Calculated properties

formula  theory  volume per atom [Å³ per atom]  experiment
alpha-Sm  rVV10  34.0  volume = 33.12 Å³/atom (diffraction)